Calculated properties

* Sn7Ge3PbSi [P3m1, #156]: rVV10 (remark: doubtful: it includes the strain energy of another functional's geometry) excess enthalpy over a mechanical mixture of P3m1 Sn7Ge3Si2 and P3m1 Sn7Ge3Pb2 7.383 meV atom⁻¹
* ZnMg3O4 [Cmmm, #65], +2% biaxial strain in the (001) plane, other dimensions held: B3LYP calculated smallest direct gap 5.447 eV
* Cu3Si [Pmmm, #47]: r2SCAN meta-GGA density of electronic states g(E) within roughly 0.2 eV on either side of the Fermi level 0.304 states/eV per atom, average vF 8.457 10⁵ m/s, Drude plasma energy ħω_p averaged over directions 7.774 eV, directionally averaged resistivity–mean free path product 8.042 10⁻¹⁶ Ω m²
* Nb2RuCo [P4/mmm]: r2SCAN meta-GGA density of electronic states g(E) within roughly 0.2 eV on either side of the Fermi level 1.173 states/eV per atom, average vF 4.158 10⁵ m/s
* BaTe [Pm-3m, #221], at 3 GPa: r2SCAN meta-GGA calculated smallest direct gap 1.354 eV
* Bi3Al2Ga [Imm2, #44]: optB88-vdW formation energy -0.03 eV per atom
* 1T-HfSe2 [P-3m1], -2.4% uniaxial strain along [11-20]: rev-vdW-DF2 min. optical phonon freq. at Γ (imag. as negative) 91.25 cm-1
* CdSnCl6 [R-3]: r2SCAN meta-GGA a 6.326 Å, c 17.38 Å, theoretical density 3.671 g/cm3, average nearest-neighbor distance 2.483 Å
* AuNaO2 [Cmcm, #63]: r2SCAN meta-GGA average volume per atom 14.7 Å³/atom
* C54 TiSi2: HISS calculated bandgap 0.00 eV [observed: band gap 0 eV (a metal, no gap)]
* In2B3N5 [I-4m2, #119]: r2SCAN0 average volume per atom 8.9 Å³/atom
* AlGa6YN8 [P-42m, #111]: WC calculated smallest direct gap 2.117 eV
* RuNiCu [P3m1]: PBEsol+DMFT long-time d-shell moment in the paramagnet (maximum over sites) 0.196 μ_B, instantaneous d-shell moment (maximum over sites) 1.563 μ_B, quasi-particle mass in units of the bare band mass 1.465
* PdSnS2 [R-3m]: BLYP formation energy -0.18 eV per atom
* GaIn3P3As [Amm2, #38]: r2SCAN meta-GGA calculated bandgap 0.83 eV
* V2TaS5Se [P3m1, #156]: DFT-LDA spin polarisation near the Fermi level -2.30 %, max. atomic spin moment ms 0.238 μ_B
* Sn2CdSrP4 [I-4, #82]: DFT (PBEsol) (remark: doubtful) hole effective mass (harmonic mean over directions) 0.160 mₑ
* WTi3C4 [Pmm2]: MACE-MPA-0 (machine-learned potential) GH 85.23 GPa, modulus of elasticity (Hill average) 232.3 GPa, νH 0.363, vL (polycrystal) 7.357 km/s, vt (polycrystal) 3.414 km/s, elastic-constant Debye temperature TD 520.1 K
* LaScNi2Sn2 [P-3m1], at 3 GPa: PET-OMAD-S (machine-learned potential) min. optical phonon freq. at Γ (imag. as negative) 75.96 cm-1
* NaBrF4 [I-4, #82]: RPA@r2SCAN (remark: doubtful: it includes the strain energy of another functional's geometry) formation energy -1.53 eV per atom
* MoNb4N5 [Amm2, #38]: DFT (PBEsol) ρ(300 K) 23.2 micro-ohm cm
* WV5N6 [P-62m, #189]: vdW-DF-cx density of electronic states g(E) within roughly 0.4 eV on either side of the Fermi level 0.248 states/eV per atom
* PbCoNb [F-43m, #216]: TASK conduction-band effective mass 1.26 mₑ
* La2CuZn [R3m]: r2SCAN+D3(BJ) elastic-constant Debye temperature TD 210.1 K
* WMg2O5 [Cmcm, #63]: rMS-RPBEl hole effective mass (harmonic mean over directions) 1.891 mₑ
* PbLi2I4 [C2/m, #12]: r2SCAN meta-GGA hole effective mass (harmonic mean over directions) 0.795 mₑ
* LuSeF [P-6m2]: WC (remark: doubtful: it includes the strain energy of another functional's geometry) energy per atom referenced to the P4/nmm structure 12.40 meV atom⁻¹
* Ru2Rh [P-6m2]: DFT (PBEsol) min. optical phonon freq. at Γ (imag. as negative) 86.00 cm-1
* B2 FeSi, at 9 GPa: MS2 average volume per atom 10.0 Å³/atom
* VMgO3 [Cmcm, #63], -1% uniaxial strain along [001]: HSE06+BSE binding energy Eb of the lowest-energy direct exciton 3.321 eV, lowest dipole-allowed exciton energy 2.885 eV
* Ti2PdAu3 [P4mm]: MACE-MPA-0 (machine-learned potential) average volume per atom 16.9 Å³/atom
* Al5RhW4 [P4/m, #83]: DFT (PBEsol) density of electronic states g(E) within roughly 0.2 eV on either side of the Fermi level 0.592 states/eV per atom